{"formula": "monoclinic SrSnS2", "sg": "P21/c", "xc": "HSE06", "computed minimum direct band gap [eV]": 2.00}
{"formula": "tetragonal CaIn4Cl6", "sg": "P4/mnc", "xc": "r2SCAN+rVV10", "cell volume per atom [A^3/atom]": 28}
{"formula": "hexagonal TiTe", "sg": "P63/mmc", "xc": "r2SCAN", "cell volume per atom [A^3/atom]": 23, "experiment": "volume = 20.34 Å³/atom (diffraction)"}
{"formula": "tetragonal CuZn2GaSe4", "sg": "I-4", "xc": "r2SCAN", "remark": "the crystal is unstable", "−ΔE_rxn for O2 uptake [eV per molecule]": 4.77}
{"formula": "triclinic FeGa2SiO6", "sg": "P-1", "xc": "PBE", "formation energy from the elements [eV/atom]": -1.9}
{"formula": "orthorhombic Ba2Pb", "sg": "Pnma", "case": "start: r²SCAN", "xc": "GW (G0W0 from r2SCAN)", "computed VBM–CBM gap [eV]": 0.4}
{"formula": "orthorhombic Ag3PO4", "sg": "Cmc21", "xc": "LDA", "theoretical density [g cm⁻³]": 6.60, "experiment": "Ag3PO4 (P-43n): density = 6.37 g/cm³"}
{"formula": "orthorhombic Cs3CuO3", "sg": "Imm2", "xc": "r2SCAN", "formation energy from the elements [eV/atom]": -1.1}
{"formula": "orthorhombic ThPtIn", "sg": "Pnma", "xc": "r2SCAN", "net magnetic moment μ [μ_B/atom]": 0.0}
{"formula": "monoclinic CsNaHfTe3", "sg": "C2/c", "xc": "r2SCAN+rVV10", "formation energy from the elements [eV/atom]": -1.1}
{"formula": "Na2Co3O6", "sg": "C2/m", "xc": "r2SCAN", "remark": "the magnetic order is undecided", "net magnetic moment μ [μ_B/atom]": 0.0}
{"formula": "beta-Ag2Te", "sg": "P21/c", "xc": "r2SCAN+rVV10", "formation energy from the elements [eV/atom]": 0.0, "experiment": "formation enthalpy = -0.124 eV/atom (monoclinic, 298 K)"}